Calculated properties

Formula & Space group & System & observed & Method & Remark & Result \\
\hline
GeP & #160 & two-dimensional crystal, thickness 1 layer & - & r2SCAN+D3(BJ) & - & cleavage energy 0.3 J m⁻² \\
K3Ir2O6 & #148 & substitutional Na on the K site, substitution level 1/12 & - & PET-OMAD-S (machine-learned potential) & - & substitutional energy 0.4 eV \\
ferruccite (NaBF4) & #63 & (100) facet, 6.8 Å thin film & - & LDA & - & ionization potential 9.7 eV \\
Li2BaAs2 & I4/mmm & neutral Li-on-As antisite, 45-atom cell & - & r²SCAN & - & average outward displacement of the defect's nearest neighbors 0.115 angstrom; largest displacement magnitude among host-lattice atoms 0.161 angstrom \\
Y3Ru2Ni & P4/mmm & neutral Ru vacancy, 24-atom cell, from the pure elements & - & HSE06 & doubtful: it includes the strain energy of another functional's geometry & ΔEf 1.0 eV \\
Fe5GaAl2 & #139 & neutral Ga vacancy, 32 atoms per supercell & - & HSE06 & - & electronic DOS in a window of about ±0.4 eV centered on the Fermi energy 0.326 states/eV per atom; spin polarization near EF -30.76 %; net spin magnetization integrated over the cell 50.45 μB; maximum atom-resolved spin moment 2.924 μB \\
K2NaP & #186 & - & - & PBEsol & - & V/N 31 Å³/atom \\
(100)-oriented CaPdNiAl5 surface & #44 & 9.8 Å thin film & - & PBEsol & - & work function Φ 4.1 eV \\
YMoN3 & C2/c & (001) surface, 5.8 Å film & - & r²SCAN & - & average nearest-neighbor distance ⟨dNN⟩ 1.924 angstrom; film thickness (nucleus to nucleus) 4.633 angstrom; closest atom–atom distance 1.733 angstrom \\
Y4C2Te & #166 & - & - & PBEsol & - & electronic DOS in a window of about ±0.2 eV centered on the Fermi energy 0.623 states/eV per atom; C11 127.3 GPa; C12 34.60 GPa; C13 36.35 GPa; C33 118.3 GPa; C44 -7.25 GPa \\
V6GeSb & #200 & - & - & v2-sregTM & - & electronic DOS in a window of about ±0.4 eV centered on the Fermi energy 1.134 states/eV per atom \\
Sn3As2S6 & #147 & - & - & HSE06 & - & theoretical energy band gap 0.9 eV \\
Mg2CdZn2Se5 & #119 & - & - & PBEsol & - & Debye temperature (elastic) 234.2 K \\
Cu2InSe2S & Cc & - & - & r²SCAN & - & electronic DOS in a window of about ±0.4 eV centered on the Fermi energy 0.483 states/eV per atom \\
Sr3Mg4Y & #123 & neutral Sr interstitial, 32 atoms per supercell & - & SCAN & - & electronic DOS in a window of about ±0.4 eV centered on the Fermi energy 0.839 states/eV per atom \\
nine-layer rhombohedral BaRuO3 & - & substitutional Na on the Ba site (site 2 of 2), substitution level 1/6 & - & vdW-DF2 & - & electronic DOS in a window of about ±0.4 eV centered on the Fermi energy 0.617 states/eV per atom \\
delafossite CuGaO2 & #166 & substitutional Mo on the Cu site, with 14.3% molybdenum & undoped CuGaO2 (R-3m): band gap = 2.55 eV (powder, optical absorption) & r2SCAN0 & - & theoretical largest gap near EF 2.033 eV; theoretical electronic gap between occupied and empty levels 2.033 eV; net spin magnetization integrated over the cell 5 μB \\
(101)-oriented Pt3Ga surface & #140 & 11.2 Å thin film & - & TM & - & work function Φ 5.1 eV \\
Y3IrPd2Al3 & #189 & - & - & PBEsol & - & B0 109 GPa \\
CuCr2S4 & #227 & substitutional Li on the Cu site, substitution level 1/4 & - & PBEsol & - & electronic DOS in a window of about ±0.4 eV centered on the Fermi energy 0.444 states/eV per atom; spin polarization near EF 83.10 %; net spin magnetization integrated over the cell 20.08 μB; maximum atom-resolved spin moment 2.635 μB \\
(100)-oriented Pb2CdS3 surface & #71 & 4.0 Å thin film & - & WC & - & electron affinity (EA) 3.0 eV \\
BaIr & #166 & - & - & PBEsol & - & unit-cell parameter a 4.363 angstrom; c-axis length 25.88 angstrom; calculated density 7.697 g/cm^3; average nearest-neighbor distance ⟨dNN⟩ 2.885 angstrom; closest atom–atom distance 2.519 angstrom \\
(11-20)-oriented CsO3Br surface & #160 & 12.9 Å thin film & - & HSE06 & - & average nearest-neighbor distance ⟨dNN⟩ 1.946 angstrom; film thickness (nucleus to nucleus) 11.96 angstrom; closest atom–atom distance 1.639 angstrom \\
Ge7SbSSe6Te & #1 & pair arrangement: intermediate & - & optB88-vdW & doubtful: it includes the strain energy of another functional's geometry & pairwise interaction energy ΔE_int (positive = repulsive) -0.175 eV \\
CsCl-type RuSi & - & substitutional vanadium on the Ru site, substitution level 1/16 & - & r²SCAN & - & electronic DOS in a window of about ±0.4 eV centered on the Fermi energy 0.314 states/eV per atom \\
Hf2Ti2GeSi7 & #5 & - & - & PBEsol & - & electronic DOS in a window of about ±0.4 eV centered on the Fermi energy 0.333 states/eV per atom \\
(110)-oriented Ti5Ni3 surface & #123 & 10.5 Å thin film & - & HISS & - & theoretical energy band gap 0.0 eV \\
(100)-oriented Ta4Rh5 surface & #139 & 12.6 Å thin film & - & r2SCAN+SOC & doubtful: it includes the strain energy of another functional's geometry & surface energy σ 2.8 J m⁻² \\
ordered Mg0.5Zn0.5Se & #156 & neutral Zn vacancy (site 2 of 3), 36 atoms per supercell & - & r²SCAN & doubtful: the moment doesn't fit the electron count, so bands are partly filled on this k-mesh & theoretical largest gap near EF 1.833 eV; theoretical electronic gap between occupied and empty levels 0.000 eV \\
W2S2SeTe & #8 & - & - & PET-OMat-S+D3(BJ) (machine-learned potential) & - & formation enthalpy -0.6 eV per atom \\
(101)-oriented RhCu4Zn5 surface & #123 & 5.8 Å thin film & - & PBEsol & - & work function Φ 4.3 eV \\
Ba3Sr & C2/m & (100) surface, 15.3 Å film & - & r2SCAN+D3(BJ)+SOC & - & electronic DOS in a window of about ±0.2 eV centered on the Fermi energy 1.527 states/eV per atom \\